compound & space group & case & functional & result & experiment \\
\hline
RbCr(SO$_{4}$)$_{2}$ & P$\bar{3}$ & - & r²SCAN + spin-orbit coupling & magnetocrystalline anisotropy K -0.0047 MJ/m³; MAE -0.0049 meV per magnetic atom; spin contribution to the magnetization 0.21 T & saturation moment per atom 0.25 μB (powder, 1.8 K, magnetisation against field) \\
C12HNF10 & C2 & - & r²SCAN+rVV10 shifted to the HSE06 gap & lowest photon energy with direct absorption coefficient α$_{dir}$ ≥ 1 μm⁻¹ 4.51 eV; calculated absorption onset relative to the band gap 0.65 eV; lowest photon energy with direct absorption coefficient α$_{dir}$ ≥ 10 μm⁻¹ 4.56 eV; linear absorption coefficient (direct transitions, 589 nm) 0.00 per μm; theoretical maximum power conversion efficiency of a 0.5 μm thick solar cell from direct absorption 0.0 % & - \\
Sn(SCN)F & Pnma & - & r²SCAN+rVV10 shifted to the HSE06 gap & refractive index for 589 nm light polarised parallel to the a-axis 2.35; refractive index along the b axis at 589 nm 2.00; RI at 589 nm (along c) 2.12 & - \\
MgPtGe$_{2}$ & Cmcm & - & r2SCAN meta-GGA & L* 79; CIELAB a* (+ red, − green) 2; CIELAB b* -3; C*$_{ab}$ 4 & - \\
TiVO4 & P21/c & - & HSE06 hybrid DFT & calculated band gap E$_{g}$ 2.37 eV & - \\
K$_{2}$EuBe$_{2}$F$_{8}$ & R$\bar{3}$m & - & r2SCAN meta-GGA & electron effective mass for density of states calculations 0.38 mₑ; effective DOS N$_{c}$ (T = 300 K) 5.8e+18 cm^-3; spacing of the two lowest conduction bands in the spin channel of the CBM 1.74 eV; exchange splitting between the conduction band minima of the two spin channels 0.37 eV; m*$_{DOS}$,h 48 mₑ; 300 K effective density of valence-band states N$_{V}$ 8.3e+21 cm^-3 & - \\
Pd$_{6}$P & P2$_{1}$/c & - & r2SCAN meta-GGA & bulk modulus B 165 GPa & - \\
Ir$_{2}$ZnSn$_{2}$ & Immm & recoil-free γ-ray resonance absorption by iridium-193 & r2SCAN meta-GGA & Ir isomer shift relative to Ir metal -0.47 mm/s & - \\